{"formula": "w-BN", "sg": "P6₃mc", "xc": "PBE+D3(BJ)", "atomic volume [Å3/atom]": 5.9, "measured": "BN (F-43m): volume = 5.91 Å³/atom (diffraction)"}
{"formula": "GaAl₂BN₄", "sg": "I4̄2m", "xc": "PBEsol", "electron effective mass [m_e]": 0.38}
{"formula": "AlBP₂", "sg": "R3m", "xc": "PBEsol", "a-axis lattice constant [Å]": 3.504, "unit-cell parameter c [Å]": 17.84, "mass density [g cm⁻³]": 2.619, "mean nearest-neighbor separation [Å]": 2.076, "shortest B nearest-neighbour distance [Å]": 1.965, "longest B–X distance (X = first-shell neighbor) [Å]": 2.111}
{"formula": "antifluorite Li₂Se", "sg": "Fm3̄m", "case": "+1.5% equibiaxial strain in (001), other strain components zero", "xc": "PBEsol", "electron effective mass [m_e]": 0.38}
{"formula": "LiGa", "sg": "Fd3̄m", "xc": "PBE", "lowest zone-center optical phonon frequency (negative if imaginary) [1/cm]": 163.9}
{"formula": "defect chalcopyrite HgAl₂Se₄", "xc": "HSE06@PBE", "computed minimum direct energy gap [eV]": 2.398}
{"formula": "CaMg₂N₂", "sg": "P3̄m1", "case": "-2.4% equibiaxial strain in (0001), other strain components zero", "xc": "PBEsol", "mean nearest-neighbor separation [Å]": 2.163, "shortest Ca nearest-neighbour distance [Å]": 2.542, "longest Ca–X distance (X = first-shell neighbor) [Å]": 2.542}
{"formula": "antiperovskite Ca₃SnN", "xc": "PBEsol", "intrinsic resistivity at 300 K [μΩ-cm]": 55.3}
{"formula": "CdAgSb", "sg": "F4̄3m", "xc": "PET-OMAD-S (machine-learned potential)", "lowest zone-center optical phonon frequency (negative if imaginary) [1/cm]": 89.58}
{"formula": "GaAlP₂", "sg": "P4̄m2", "xc": "PBEsol", "stiffness matrix element C33 [GPa]": 131.7, "stiffness matrix element C44 [GPa]": 62.85, "ν_H": 0.261, "calculated Vickers hardness (empirical relation) [GPa]": 7.423, "polycrystalline longitudinal sound velocity [km/s]": 6.834, "transverse elastic wave velocity in the polycrystal [km/s]": 3.888}
{"formula": "zinc-blende BeSe", "case": "-1.5% uniaxial deformation along [111]", "xc": "PBEsol", "elastic strain energy [meV atom⁻¹]": 1.950, "σ_uniaxial (tensile > 0) [GPa]": -2.400}
{"formula": "Ti₂CuAl", "sg": "P4/mmm", "xc": "r²SCAN", "lowest zone-center optical phonon frequency (negative if imaginary) [1/cm]": 157.2}